First-principles data

compound	space group	case	method	remark	result	lab value
Au9MnTa2	#123	-	DFT-PBEsol	-	spin polarisation of the electronic states near the Fermi level -14.91 %; largest single-site spin moment (m_max) 4.245 μ_B	-
C20H16Br4FeS8Se8	#2	uniaxially strained by +1% along [010]	rVV10	-	largest H–ligand distance in the first coordination shell 1.100 Å	-
Sn2Ta	#180	-	DFT-r2SCAN	-	V/N 21 Å^3/atom	Sn2Ta (Fddd): volume = 22.04 Å³/atom (diffraction)
UFeGa5	P4/mmm	+2% uniaxial strain along [110]	DFT-PBEsol	-	cell parameter a 4.234 Å; unit-cell parameter c 6.554 Å; density 9.083 g/cm³; average nearest-neighbor distance 2.595 Å; minimum first-shell distance around Fe 2.463 Å; largest Fe–ligand distance in the first coordination shell 2.463 Å	unstrained UFeGa5 (HoGa5Co type, P4/mmm): a = 4.261, c = 6.734 Å
TaW3	Immm	+3% biaxial strain in the (100) plane	EAM (force field)	-	E(ε) − E(0) 39.88 meV atom⁻¹; mean biaxial stress (tension positive) 12.61 GPa	-
Ag4AuSnSb2	P-4m2	-	PET-MAD-S 1.6 (machine-learned potential)	-	C11 101.0 GPa; C12 69.41 GPa; C13 68.91 GPa; C33 109.5 GPa; C44 -3.14 GPa	-
KRbCl2F12	#148	biaxially strained by +1% in the (11-20) plane	DFT-PBEsol	doubtful	conduction-band effective mass 4.28 m_0	-
K2MnF4 (potassium tetrafluoromanganate(II))	#69	-	MACE-MPA-0+D3(BJ) (machine-learned potential)	-	V/N 17 Å^3/atom	-